Computed values

orthorhombic Rb2VCl3F (Immm, No. 71) | DFT-PBEsol (remark: not the ground state) | calculated energy band gap 0.00 eV
cubic NiV (Pm-3m, No. 221) | DFT-PBEsol | density of states N(E) averaged over approximately E_F ± 0.2 eV 1.690 states/eV per atom | mean Fermi velocity ⟨v_F⟩ 2.637 10⁵ m/s | DOS spin polarization near E_F 6.22 % | maximum atom-resolved spin moment 0.731 Bohr magnetons
LaCu5 (F-43m) | DFT-PBEsol (remark: without LO-TO splitting) | highest optical phonon frequency at Γ 279 cm-1
MgHgTeSe (Cm) | DFT-PBEsol (remark: without LO-TO splitting) | highest optical phonon frequency at Γ 275 cm-1
Ru3Rh2Al5 (P2/m) | r2SCAN+rVV10 | average volume per atom 13.1 Å³/atom
Li3AgTe (P63/m) | rev-vdW-DF2 | density of states N(E) averaged over approximately E_F ± 0.2 eV 0.286 states/eV per atom
L12 CrPt3 (Pm-3m) | rVV10 | magnetic moment per atom 0.66 μB per atom; vs experiment: net moment 0.63 μB/atom (from the magnetisation, on an annealed alloy)
cubic K4AuCl3 (Pm-3m, No. 221) | EV93 | direction-averaged optical dielectric constant 2.493 | directionally averaged long-wavelength refractive index 1.579 | double refraction (n_e − n_o) 0.000
rhombohedral NaLi2As (R3m, No. 160) | hybrid DFT (HSE06) | average volume per atom 20.9 Å³/atom
CoAsS (Pmn21), +3.6% shear strain between [010] and [001] | DFT (LDA) (remark: without LO-TO splitting) | highest optical phonon frequency at Γ 430 cm-1
monoclinic In2Ga4AsP3BiSb (C2, No. 5) | MS0 | E_f -0.17 eV per atom
KNa2Sb (Fm-3m), -1.6% biaxial strain in the (001) plane | DFT-PBEsol (remark: without LO-TO splitting) | highest optical phonon frequency at Γ 152 cm-1